Task: estimate the hybrid DFT (HSE06) result for Cs2TlCeF6 (Fm-3m).
Answer: calculated minimum direct energy gap 3.91 eV

Q: What does hybrid DFT (HSE06) give for Li$_2$GeTeO$_6$ (R3, No. 146)?
A: The calculated minimum direct energy gap is 5.46 eV, the calculated E$_{gap}$ with SO coupling is 5.26 eV and the calculated E$_g$^dir (with SOC) is 5.47 eV.
As measured, it has a band gap of 4.65 eV (powder, diffuse reflectance).

Q: What does hybrid DFT (HSE06) give for La4Al6O15 (C2/c)?
A: The calculated minimum direct energy gap is 6.15 eV and the calculated E$_{gap}$ with SO coupling is 6.13 eV.

Q: What does hybrid DFT (HSE06) give for Tl3PaV2Se6 (C2/m)?
A: The calculated minimum direct energy gap is 1.44 eV and the calculated E$_{gap}$ with SO coupling is 1.28 eV.

Q: What does GW (G0W0 from r2SCAN) give for Mg$_3$HgS$_4$ (Pmn2$_1$, No. 31)?
A: The calculated minimum direct energy gap is 3.88 eV, the quasiparticle residue at the top of the valence band is 0.77, the QP weight at the CBM is 0.81, the calculated E$_{gap}$ with SO coupling is 3.87 eV and the calculated E$_g$^dir (with SOC) is 3.87 eV.

Q: What does hybrid DFT (HSE06) give for zinc oxysulfate (P2$_1$/m, No. 11)?
A: The calculated minimum direct energy gap is 5.62 eV and the calculated E$_{gap}$ with SO coupling is 5.62 eV.

Q: What does GW (G0W0 from r2SCAN) give for o'-phosphorus pentoxide (Pnma, No. 62)?
A: The calculated minimum direct energy gap is 9.41 eV, the quasiparticle residue at the top of the valence band is 0.81 and the QP weight at the CBM is 0.86.

Task: estimate the hybrid DFT (HSE06) result for TiW$_3$(PO$_4$)$_6$ (P1, No. 1).
Answer: calculated minimum direct energy gap 1.26 eV

Task: estimate the hybrid DFT (HSE06) result for Sr2ZrIrO6 (I4/m).
Answer: calculated minimum direct energy gap 1.00 eV

Q: What does hybrid DFT (HSE06) give for ZnMnO$_2$ (Pna2$_1$, No. 33)?
A: The calculated minimum direct energy gap is 2.22 eV.

Task: estimate the hybrid DFT (HSE06) result for Cu3TaS4 (Pmn21).
Answer: calculated minimum direct energy gap 1.92 eV, calculated E$_{gap}$ with SO coupling 1.79 eV and calculated E$_g$^dir (with SOC) 1.87 eV
In the lab, Cu3TaS4 (P-43m) shows a band gap of 2.75 eV (powder, optical measurement).

Q: What does hybrid DFT (HSE06) give for cesium tetrabromogallate (Pnma, No. 62)?
A: The calculated minimum direct energy gap is 4.74 eV and the calculated E$_{gap}$ with SO coupling is 4.67 eV.